First-principles data

Al1 Lu1 O3 [P6₃/mmc], -1.5% biaxial strain in (10-10), no Poisson relaxation by HSE06@PBE -> theoretical smallest direct gap 6.081 eV
FeCoPtNi [Pmmm], -1% uniaxial strain along [010] by PET-OMat-S (machine-learned potential) -> volume 12.4 Å³/atom
PtNi3Al4 [R3], at 1.5 GPa by DFT (PBEsol) -> change in volume -0.844 %
B20 CoSi [P213] by DFT (PBE) (remark: without LO-TO splitting) -> highest zone-center phonon 423 cm-1 [expt.: highest zone-centre phonon 423.4 cm⁻¹ (B20 cubic, single crystal, 40 K, inelastic neutron scattering)]
Ag1 Be1 F4 Na1 [P6₃] by DFT (PBEsol) -> volume 13.3 Å³/atom
ordered Ba₀.₅Sr₀.₅HfO₃ [Pmm2] by PET-OMAD-S (machine-learned potential) -> volume 14.0 Å³/atom
Nb1 S3 Se1 W1 [P3m1], using the WVS₃Se cell parameters by DFT (r2SCAN) -> density of states within about 0.2 eV of the Fermi level 0.446 states/eV per atom
C1 Hf1 Pb1 Sn1 [P3m1], using the GePbCSn cell parameters by DFT (r2SCAN) -> density of states within about 0.2 eV of the Fermi level 0.561 states/eV per atom
ordered Au₃Sn₀.₅Ge₀.₅ [Pmm2], -2.4% equibiaxial strain in (001) by DFT (PBEsol) -> lattice constant a 4.725 Å, lattice constant b 5.763 Å, lattice constant c 5.189 Å, density 16.14 g/cm³, mean distance to the nearest neighbour 2.862 Å, shortest distance from Sn to its first shell of neighbours 2.881 Å
rock-salt NdS, -2.4% [001] uniaxial strain by DFT (PBE) -> magnetic moment 1.81 μB/atom
Hf3 O8 Sn1 [C2/m] by DFT (r2SCAN) -> volume 12.4 Å³/atom
ordered PtSi₀.₅Ge₁.₅ [Cm] by DFT (PBEsol) -> mean distance from the Pt site to its 4 nearest neighbours 2.421 Å
Ag1 F4 Sc1 [P4/mmm], at 8 GPa by PET-OMat-S (machine-learned potential) -> volume 15.7 Å³/atom
Ga1 In1 O4 Zn1 [R3m], -0.75% equibiaxial strain in (0001) by DFT (r2SCAN) (remark: doubtful) -> hole mass (harmonic mean over directions) 1.201 m_e
C1 N1 Ta1 W1 [Pmm2], +1% equibiaxial strain in (001) by MACE-MPA-0 (machine-learned potential) -> energy relative to the unstrained cell 4.051 meV/atom, mean in-plane stress, positive in tension 6.117 GPa
ordered Zr₀.₅Hf₀.₅O₂ [P4/mmm], at 5 GPa by MACE-MPA-0 (machine-learned potential) -> lowest optical phonon at the zone centre (negative if imaginary) -182.2 cm⁻¹
InGaAl2O6 [R3], R3 order with 88% unlike pairs by DFT (r2SCAN) -> volume 9.7 Å³/atom
B1 In1 N1 P1 [Cm] by PET-MAD-S 1.6 (machine-learned potential) -> lowest optical phonon at the zone centre (negative if imaginary) 49.36 cm⁻¹
LiAc4HgGe2 [R-3m], +2% uniaxial strain along [0001] by PET-MAD-S 1.6 (machine-learned potential) -> energy relative to the unstrained cell 1.804 meV/atom, uniaxial stress, positive in tension 0.838 GPa
Cr2 Fe1 N1 Ru1 [P4/mmm] by SevenNet-l3i5 (machine-learned potential) -> volume 10.9 Å³/atom
ordered W₀.₇₅Mo₀.₂₅S₁.₇₅Se₀.₂₅ [P3m1] by GFN1-xTB (tight binding) (remark: doubtful) -> electron effective mass 1.26 m_e
cubic perovskite BaMoO₃ by SevenNet-l3i5 (machine-learned potential) -> bulk modulus 147 GPa
AlBN2 [Pm], +1.2% biaxial strain in the (001) plane by rev-vdW-DF2 -> volume 9.7 Å³/atom
hexagonal La₂O₃, at 3 GPa by vdW-DF-C09 -> volume 15.6 Å³/atom [expt.: La2O3 (Ia-3) at ambient pressure: volume 18.62 Å³/atom (diffraction)]
Cr2 Cs4 O7 Rb2 [P2₁/c] by PBE+U -> magnetic moment 0.00 μB/atom
ordered CsI₀.₇₅Br₀.₂₅ [Im-3m], at 3 GPa by PW91 -> theoretical band gap 4.04 eV
ordered Sn₀.₁Si₀.₉ [I-4m2] by SevenNet-l3i5 (machine-learned potential) -> bulk modulus 79 GPa
Cl2 H1 Na1 Zn1 [Pmmm], at 5 GPa by DFT (PBE) -> electron effective mass 0.74 m_e
Ba1 O6 Pb1 Sn2 [I-42m] by SevenNet-0 (machine-learned potential) -> volume 14.4 Å³/atom
Hf3VSe8, sheet, +0.8% biaxial strain in its plane by DFT (PBEsol) (remark: doubtful) -> energy relative to the unstrained cell 1.204 meV/atom, mean in-plane stress, positive in tension 0.617 N/m
half-Heusler TiNiGe by DFT (PBEsol) (remark: without LO-TO splitting) -> highest zone-center phonon 289 cm-1
antifluorite Be₂C, -2.25% [111] uniaxial strain by DFT (PBEsol) -> hole mass (harmonic mean over directions) 0.295 m_e, energy relative to the unstrained cell 5.349 meV/atom, uniaxial stress, positive in tension -11.62 GPa